compound; symmetry; system; method; remark; result; measured
MgPd2Sn; Fm-3m; spin-orbit: if heavy; Ziman's formula (on r²SCAN's electron-phonon coupling, with PBEsol's spin-orbit correction); -; r2SCAN phonon-limited temperature coefficient of resistivity α at 300 K with any correction for spin-orbit coupling 0.344 % per K; -
V6HfLi2N9; P6_322, #182; -; r2SCAN; -; E_f -1.27 eV/atom; -
cesium antimony bromide; P-3m1, #164; temperature: 300, bands: hse06, carriers: holes, doping: 19; derived from HSE06 and from r²SCAN's bands fitted to HSE06's (with spin-orbit coupling); -; calculated band gap in the presence of spin-orbit coupling 2.24 eV; band gap = 2.36 eV (trigonal)
TaO; Pm-3m; (100) surface; r2SCAN; -; specific surface energy 1.81 J/m²; -
Ga3Ag; Pm-3m, #221; (221) facet; r2SCAN; -; WF 4.35 eV; -
Ni6V2Ti; Immm, #71; -; r2SCAN; the magnetic order is undecided; magnetization M 0.00 μB/atom; -
ZrTe; P-6m2; -; r2SCAN; -; cell volume per atom 24.4 Å³/atom; volume = 23.63 Å³/atom (diffraction)
OsPS; P21/c; -; r²SCAN+rVV10; -; compression modulus 212 GPa; -
BaSr2V2O8; R-3m; -; HSE06, of the electrons alone, at long wavelengths; -; "index of refraction (n) 1.864; linear birefringence 0.003"; -
K7CaScC6N12; R3m, #160; temperature: 300; Boltzmann equation in the hybrid HSE06; -; HSE06-BTE average phonon linewidth normalized by frequency at 300 K 8.75 %; -
LiAuZn2; Fm-3m; (111) surface; r2SCAN; -; specific surface energy 1.01 J/m²; -
OsSc6Te2; P-62m, #189; -; r²SCAN+rVV10; -; "transport spin polarization (negative if minority spins dominate) 0.00 %; root mean square Fermi velocity 1.82 10⁵ m/s; lowest plasma frequency ωp along any direction 1.58 eV; resistivity–mean free path product 33.1 10⁻¹⁶ Ω m²; resistivity × electron MFP, best axis 25.2 10⁻¹⁶ Ω m²; ρ0λ along the worst transport axis 39.1 10⁻¹⁶ Ω m²"; -
yttrium tungstate; P-1, #2; -; r2SCAN; -; E_f -2.85 eV/atom; Y2W3O12 (Pbcn): formation enthalpy = -4740 kJ/mol, or -2.89 eV/atom
WYBaRbO6; F-43m, #216; (311) facet; r2SCAN; may be polar; specific surface energy 1.31 J/m²; -
Cu8GeS6; Pmn2_1, #31; (100) facet; r2SCAN; may be polar; specific surface energy 0.31 J/m²; -
niobium diphosphide; C2/m, #12; (111) facet; r2SCAN; -; WF 4.68 eV; -